First-principles data

[DFT-PBE] In2PSb in #160: cell volume per atom = 31.3 Å³ per atom
[DFT-PBEsol] GaB2PAs2 in #156: cell volume per atom = 15.6 Å³ per atom
[DFT-PBE] Rb3GaP2 in #15: cell volume per atom = 42.1 Å³ per atom [expt.: Rb3GaP2 (Pbca): volume = 34.77 Å³/atom (diffraction)]
[DFT-PBE] Cd5HgS3Te3 in #156, +2% isotropic strain within the (11-20) plane: cell volume per atom = 31.8 Å³ per atom
[GFN1-xTB (tight binding)] fcc rhodium, P = 10 GPa: cell volume per atom = 13.6 Å³ per atom [expt.: Rh (Fm-3m) at ambient pressure: volume = 13.75 Å³/atom (diffraction)]
[PET-OMAD-S (machine-learned potential)] CSi4 in #166: cell volume per atom = 15.7 Å³ per atom
[DFT-PBE] Ba4HfZrTi2O12 in #38, -2% isotropic strain within the (100) plane: cell volume per atom = 13.8 Å³ per atom
[SevenNet-0 (machine-learned potential)] SrPb3 in #221, -3% isotropic strain within the (001) plane: cell volume per atom = 31.4 Å³ per atom [expt.: unstrained SrPb3 (P4/mmm): volume = 30.84 Å³/atom (diffraction)]
[PET-OMat-S (machine-learned potential)] RuCoPdSi6 in #156: cell volume per atom = 14.7 Å³ per atom
[DFT (r2SCAN)] Sc4AlN5 in #139, P = 5 GPa: cell volume per atom = 10.6 Å³ per atom
[rigid-ion Morse (force field)] Ge2SnSiO8 in Immm, -2.4% biaxial strain in the (010) plane: cell volume per atom = 9.5 Å³ per atom
[MACE-MPA-0+D3(BJ) (machine-learned potential)] ZnAl6SiN8 in #6: cell volume per atom = 10.5 Å³ per atom
[PET-OMat-S+D3(BJ) (machine-learned potential)] Ga4TeSe3 in P3m1, +0.5% biaxial strain in the (0001) plane: cell volume per atom = 26.0 Å³ per atom
[DFT (LDA)] SnSi5 in P3m1, +0.5% biaxial strain in the (0001) plane: cell volume per atom = 21.9 Å³ per atom
[MACE-MPA-0 (machine-learned potential)] TiV2NbO8 in #12: cell volume per atom = 11.1 Å³ per atom
[DFT-PBEsol] InAlSe3 in #194: cell volume per atom = 24.5 Å³ per atom
[DFT-PBE] SnWO5 in #107, P = 2 GPa: cell volume per atom = 18.8 Å³ per atom
[Stillinger-Weber (force field)] Hg2ZnTe3 in #119: cell volume per atom = 31.8 Å³ per atom
[SevenNet-0 (machine-learned potential)] AgDyO2 in #141: cell volume per atom = 14.7 Å³ per atom
[DFT-PBEsol] Ga3AlN4 in #6, +1.2% axial strain in the [010] direction: cell volume per atom = 11.2 Å³ per atom
[MACE-MPA-0 (machine-learned potential)] B-Ta2O5 in C2/c: cell volume per atom = 12.4 Å³ per atom [expt.: Ta2O5 (Pmmm): volume = 12.73 Å³/atom (diffraction)]
[PET-OMat-S+D3(BJ) (machine-learned potential)] Se5S in #1: cell volume per atom = 24.9 Å³ per atom
[DFT (r2SCAN)] CsCl-type RuSi in Pm-3m, at 3 GPa: cell volume per atom = 12.3 Å³ per atom
[DFT-PBE] Au2P3 in C2/m, at 4.5 GPa: cell volume per atom = 18.6 Å³ per atom [expt.: Au2P3 (C2/m) at ambient pressure: volume = 18.77 Å³/atom (diffraction)]
[PET-OMat-S (machine-learned potential)] MnZn3SeTe3 in #38, P = 4 GPa: cell volume per atom = 26.4 Å³ per atom
[SevenNet-0 (machine-learned potential)] Ga2PSb in R3m, +1% biaxial strain in the (0001) plane: cell volume per atom = 25.2 Å³ per atom
[PBE+U] NaV4O8 in #12: cell volume per atom = 13.7 Å³ per atom
[SevenNet-l3i5 (machine-learned potential)] HfMo2N3 in #187: cell volume per atom = 10.7 Å³ per atom
[DFT (r2SCAN)] TiVSiGe in #25, +3.6% isotropic strain within the (001) plane (remark: doubtful: it relaxed to a cell whose proportions differ from the given one's by over 8%): cell volume per atom = 14.8 Å³ per atom
[GFN1-xTB (tight binding)] Ga5P2As2Sb in #160: cell volume per atom = 24.3 Å³ per atom
[AM05] Mg2OS in #187, P = 10 GPa: cell volume per atom = 12.4 Å³ per atom
[DFT (r2SCAN)] CuRh2Se4 in Fd-3m, at 5 GPa: cell volume per atom = 18.7 Å³ per atom